PBE gives rhombohedral ordered CdSe0.5Te0.5 (space group R3m, #160) a computed VBM–CBM gap of 0.17 eV.
HSE06 gives rhombohedral LaAlO3 (space group R-3c) a computed VBM–CBM gap of 5.54 eV. In the lab, LaAlO3 (R-3c) shows a band gap of 5.6 eV (single crystal, optical measurement).
HSE06 gives rhombohedral dibismuth triselenide a computed VBM–CBM gap of 0.58 eV. In experiments on it, the band gap is 0.27 eV (tetradymite, 298 K).
WC gives the (100) facet of tetragonal LaRhGe3 (space group I4mm, #107) (6.6 Å thick film) a computed VBM–CBM gap of 0.00 eV. In experiments on bulk LaRhGe3 (I4mm), the band gap is 0 eV (a metal, no gap).
BLYP gives A15 vanadium-gallium a computed VBM–CBM gap of 0.00 eV. In experiments on it, the band gap is 0 eV (β, Cr3Si type, a metal, no gap).
HSE06@PBE predicts that rock-salt calcium monotelluride (space group Fm-3m, #225) has a computed VBM–CBM gap of 2.32 eV. Experiment gives CaTe (Fm-3m) an optical gap of 4.1 eV.
HSE06 predicts that the (100) facet of tetragonal LiMgAs (space group P4/nmm, #129) (5.9 Å thick film) has a computed VBM–CBM gap of 0.00 eV.
LDA predicts that the (11-20) facet of rhombohedral ordered In0.5Ga0.5P0.5Sb0.5 (space group R3m, #160) (4.3 Å thick film) has a computed VBM–CBM gap of 1.52 eV.
r²SCAN+D4 predicts that a sheet of rhombohedral ordered In0.5Ga0.5Se (space group R3m, #160) (N = 3 layers) has a computed VBM–CBM gap of 1.13 eV.
HSE03 predicts that a sheet of V2ClF2Br3 has a computed VBM–CBM gap of 2.19 eV.
PBEsol predicts that trigonal MoSnSi (space group P3212, #153) has a computed VBM–CBM gap of 0.16 eV.
SCAN predicts that the (100) facet of orthorhombic B3Sb2As (space group Imm2, #44) (7.2 Å thick film) has a computed VBM–CBM gap of 0.57 eV.